formula  symmetry  case  theory  remark  result  experiment
CoZn3  P42/mnm  -  PBE  -  DOS near E_F (about ±0.4 eV) 0.387 states/eV per atom; spin polarisation in the vicinity of the Fermi level 4.18 %; largest local magnetic moment (spin contribution) 0.118 Bohr magnetons  -
B2 PtSc  Pm-3m, #221  -  LDA  -  bulk elastic modulus 163 GPa  -
In3AsSb2  P3m1, #156  -  PET-OMAD-S+D3(BJ) (machine-learned potential)  -  V/N 31.3 Å³/atom  -
NbCrSe4  -  sheet, -1.2% in-plane biaxial strain  HSE06  doubtful: the run may have ended in a false, metastable or unconverged electronic or spin state  largest local magnetic moment (spin contribution) 2.979 Bohr magnetons  -
Mo3Ru3Al5  Cm  +2.4% biaxial strain in the (001) plane  LDA  -  DOS near E_F (about ±0.4 eV) 0.744 states/eV per atom; strain-induced change in total energy 10.93 meV/atom; average in-plane stress (tensile positive) 4.547 GPa  -
Ni2Fe3  C2/m, #12  ε_[001] = -2.25%, uniaxial  PBE  -  d_max from Fe to its first coordination shell 2.848 Å; mean strain normal to the load axis 0.411 %  -
K6OBr4  R-3c, #167  -  PBE  -  V/N 34.3 Å³/atom  -
BaSrTi2O6  Pm  -  vdW-DF-cx  -  computed bandgap 2.00 eV  Ba0.5Sr0.5TiO3 (alloy, Pm-3m): optical gap 3.2 eV (film, spin-coated at 8000 rpm on Si(100), annealed 850 C, reflectance Tauc plot)
Cd4SSe2Te  Pm, #6  -  r2SCAN  -  shortest Se nearest-neighbour distance 2.628 Å; d_max from Se to its first coordination shell 2.694 Å  -
CuBr  -  sheet, on the lattice of CuI  LDA  -  electron affinity (EA) 3.35 eV  -
SnCdO3  C2/m, #12  -1% (001) biaxial strain  WC  -  computed E_g^dir 0.651 eV  unstrained SnCdO3 (Pnma): band gap 3.0 eV (powder)
TaNiSi  F-43m  -  r2SCAN  -  DOS near E_F (about ±0.2 eV) 0.667 states/eV per atom; mean Fermi velocity ⟨v_F⟩ 4.117 10⁵ m/s  -